| Formula | Space group | Case | experimental value | Method | Remark | Result |
|---|---|---|---|---|---|---|
| NbMoN2 (niobium molybdenum nitride) | P-3m1 | uniaxially strained by -3% along [0001] | - | DFT-PBEsol | - | lattice constant a 2.888 Å; lattice constant c 5.545 Å; density 8.989 g/cm³; mean distance to the nearest neighbour 2.160 Å; shortest distance from Nb to its first shell of neighbours 2.186 Å; longest distance from Nb to its first shell of neighbours 2.186 Å |
| Ca1 Ge2 O5 | P-1 | uniaxially strained by -1.5% along [010] | - | DFT (r2SCAN) | - | mean electron mass 0.35 m_e |
| Ag1 O1 Ru1 S1 | R3m | - | - | DFT-PBE | - | density 7.324 g/cm³; mean distance to the nearest neighbour 2.319 Å; lattice constant a 3.136 Å; lattice constant c 20.52 Å; mean distance from the Ru site to its 6 nearest neighbours 2.247 Å |
| Bi2S3 (bismuth trisulfide) | - | two-dimensional crystal | - | HSE06@PBE | - | ionization energy 6.86 eV |
| SrPbTi2O6 | I-42m | - | - | WC | doubtful | mean electron mass 0.62 m_e |
| Fe-Co-Mn-Ni compound Fe3CoMnNi | P4mm | under +3.6% shear between [001] and [110] | - | DFT (LDA) | - | calculated band gap 0.00 eV |
| anatase-type zirconium oxide | - | - | ZrO2 (monoclinic, P21/c): smallest direct gap 5.3 eV (electron energy loss spectroscopy) | DFT-PBE | - | calculated smallest direct gap 4.192 eV |
| nevskite (bismuth monoselenide) | P-3m1 | (0001) plane strained biaxially by -1% | unstrained BiSe (P-3m1): a = 5.99 Å (298 K), density 7.98 g/cm³ | r2SCAN+D3(BJ) | - | lattice constant a 4.172 Å; lattice constant c 23.69 Å; density 8.034 g/cm³; mean distance to the nearest neighbour 2.915 Å; shortest distance from Se to its first shell of neighbours 2.851 Å; longest distance from Se to its first shell of neighbours 3.086 Å |
| AlBAs2 | R3m | - | - | DFT (LDA) | - | elastic constant C33 237.4 GPa; elastic constant C44 52.75 GPa; Poisson's ratio (Hill average) 0.232; Vickers hardness (empirical estimate) 9.314 GPa; longitudinal speed of sound in a polycrystal 6.358 km/s; transverse speed of sound in a polycrystal 3.758 km/s |
| As2 B1 Ga1 | P-4m2 | - | - | TASK | - | hole mass (harmonic mean over directions) 0.174 m_e |
| Hg1 Pb1 S1 Te1 | P4/mmm | - | - | PET-MAD-S 1.6 (machine-learned potential) | - | energy of formation -0.33 eV/atom |
| TiMoSi2 (titanium molybdenum silicide) | Pmm2 | (001) plane strained biaxially by +1.5% | - | DFT (LDA) | - | volume 14.2 Å³/atom |
| WReO6 (tungsten rhenium oxide) | P4/mmm | (001) plane strained biaxially by -3.6%, remaining dimensions unchanged | - | SevenNet-0 (machine-learned potential) | - | energy relative to the unstrained cell 84.31 meV/atom; mean in-plane stress, positive in tension -29.77 GPa |
| wurtzite zinc(II) oxide | P6_3mc | uniaxially strained by +2.4% along [0001] | unstrained ZnO (P63mc): volume 11.90 Å³/atom (298 K, diffraction) | DFT (LDA) | - | volume 11.4 Å³/atom |
| Mn2FeSi (manganese iron silicide) | Fm-3m | - | - | DFT (r2SCAN) | not the ground state | density of states within about 0.2 eV of the Fermi level 0.401 states/eV per atom; mean Fermi velocity 4.930 10⁵ m/s; spin polarisation near the Fermi level 33.43 %; largest spin moment on one atom 3.045 μB |
| SrHg2As2 (strontium mercury arsenide) | I4/mmm | - | - | PET-OMat-S (machine-learned potential) | - | volume 26.4 Å³/atom |